MnCrO2 (space group I4_1/amd) by PBE => net spin moment 2.1 Bohr magnetons per atom
TaNb3AsP3 (space group Cm) by PBEsol (remark: doubtful) => DOS near E_F (about ±0.2 eV) 0.140 states/eV per atom
RuCoPtAg (space group Pmmm) by MACE-MPA-0 (machine-learned potential) => bulk elastic modulus 192 GPa
demicheleite-(Br) (BiSBr) (space group Pnma), -3% biaxial strain in the (100) plane by HSE06@PBE => calculated band-gap energy 2.5 eV [measured: unstrained BiSBr (Pnma): band gap = 1.95 eV (experimental value quoted from Springer Materials)]
Ru3O4 (space group Fd-3m) by LDA => DOS near E_F (about ±0.4 eV) 1.127 states/eV per atom, near-E_F spin polarization -10.01 %, maximum local spin moment 0.360 Bohr magnetons
Cu6AuSn (space group P4/mmm), using the Cu6InSn cell parameters by PBE => DOS near E_F (about ±0.2 eV) 0.332 states/eV per atom
LiFe6SnGe3 (space group R3m), -0.8% biaxial strain in the (0001) plane by PBE => atomic volume 14 Å³/atom
selenium(IV) chloride (space group P2_12_12_1) by PBE+D3(BJ) (remark: doubtful) => electron band mass 1.90 mₑ